{"formula": "Sc-Hf-Pt compound ScHf2Pt9", "sg": "P4/mmm", "xc": "r2SCAN meta-GGA", "volume [Å³ per atom]": 16}
{"formula": "MnSe2O5", "sg": "Pbcn", "xc": "r²SCAN+U", "volume [Å³ per atom]": 14, "observed": "volume 14.21 Å³/atom (diffraction)"}
{"formula": "Tl2H2Se", "sg": "C2/m", "xc": "r²SCAN+rVV10", "volume [Å³ per atom]": 28}
{"formula": "Cs2MgInSb2 (cesium magnesium indium antimonide)", "sg": "Ibam", "xc": "r²SCAN+rVV10", "volume [Å³ per atom]": 38}
{"formula": "Ba2Pd5Ge4", "sg": "Fmmm", "xc": "r2SCAN meta-GGA", "volume [Å³ per atom]": 21, "observed": "Ba2Pd5Ge4 (Cmce): volume 20.69 Å³/atom (173 K, diffraction)"}
{"formula": "C26H40FeN2O2", "sg": "P-1", "xc": "r²SCAN+rVV10", "volume [Å³ per atom]": 8}
{"formula": "Mg-Au compound Mg4Au", "sg": "I4/m", "xc": "r2SCAN meta-GGA", "volume [Å³ per atom]": 20}
{"formula": "Sr-Ca-La compound Sr14CaLa", "sg": "P4/mmm", "xc": "r2SCAN meta-GGA", "volume [Å³ per atom]": 55}
{"formula": "LaYCuZn", "sg": "P4mm", "xc": "r2SCAN meta-GGA", "volume [Å³ per atom]": 23}
{"formula": "ScTi2ZnN (scandium titanium zinc nitride)", "sg": "P4/mmm", "xc": "r2SCAN meta-GGA", "volume [Å³ per atom]": 15}
{"formula": "Ti-Cu-Ag-Zn compound TiCuAgZn", "sg": "F-43m", "xc": "r2SCAN meta-GGA", "volume [Å³ per atom]": 15}
{"formula": "CaFeZnP", "sg": "P4/nmm", "xc": "r2SCAN meta-GGA", "volume [Å³ per atom]": 19}
{"formula": "NbNi2TeSe2", "sg": "P2_1/m", "xc": "r²SCAN+rVV10", "volume [Å³ per atom]": 21}
{"formula": "Lu2Ni17", "sg": "P63/mmc", "xc": "r2SCAN meta-GGA", "volume [Å³ per atom]": 12}
{"formula": "LiAgThTe3", "sg": "Cmcm", "xc": "r²SCAN+rVV10", "volume [Å³ per atom]": 30}
{"formula": "Sc-Ni-Sn compound Sc2Ni2Sn", "sg": "Immm", "xc": "r2SCAN meta-GGA", "volume [Å³ per atom]": 17, "observed": "Sc2Ni2Sn (P4/mbm): volume 17.00 Å³/atom (diffraction)"}
{"formula": "RbBa2NpO5 (rubidium barium neptunium oxide)", "sg": "Immm", "xc": "r2SCAN meta-GGA", "volume [Å³ per atom]": 20}
{"formula": "ThNp2F11", "sg": "Ibam", "xc": "r²SCAN+U", "volume [Å³ per atom]": 18}
{"formula": "Rb3Y2BiSe6", "sg": "C2/m", "xc": "r²SCAN+rVV10", "volume [Å³ per atom]": 31}
{"formula": "C22H24O4S2", "sg": "P-1", "xc": "r²SCAN+rVV10", "volume [Å³ per atom]": 10}
{"formula": "CrSbO4", "sg": "I41md", "xc": "r²SCAN+U", "volume [Å³ per atom]": 11}
{"formula": "NbPd2Pt4", "sg": "C2/m", "xc": "r2SCAN meta-GGA", "volume [Å³ per atom]": 15}
{"formula": "Sr5Sb3O", "sg": "I4/mcm", "xc": "r²SCAN+rVV10", "volume [Å³ per atom]": 32}
{"formula": "W-Ni-Ru compound WNi4Ru", "sg": "Cmmm", "xc": "r2SCAN meta-GGA", "volume [Å³ per atom]": 12}